Simulation summary

PET-MAD-S 1.6 (machine-learned potential) gives TiAs₂ in Pnnm a volume of 17.3 Å^3/atom.

r2SCAN gives ZrScBC₂ in Cmcm a volume of 11.9 Å^3/atom.

PET-OMat-S (machine-learned potential) predicts that SnSi₂Ge₃ in Cmc2₁ has a volume of 24.2 Å^3/atom.

GFN1-xTB (tight binding) predicts that InGa₅P₃As₃ in Pm has a volume of 23.4 Å^3/atom.

non-SCC DFTB (tight binding) predicts that alpha-quartz SiO2 in P3121 has a volume of 12.3 Å^3/atom. When it is measured, the volume is 12.58 Å³/atom (diffraction).

r2SCAN predicts that Mg₇Zn in P-6m2 has a volume of 21.2 Å^3/atom.

PBEsol gives Ca₃NAs in Pnma a volume of 21.0 Å^3/atom. In experiments on it, the volume is 21.54 Å³/atom (diffraction).

PBE predicts that SnP in I4mm has a volume of 22.8 Å^3/atom.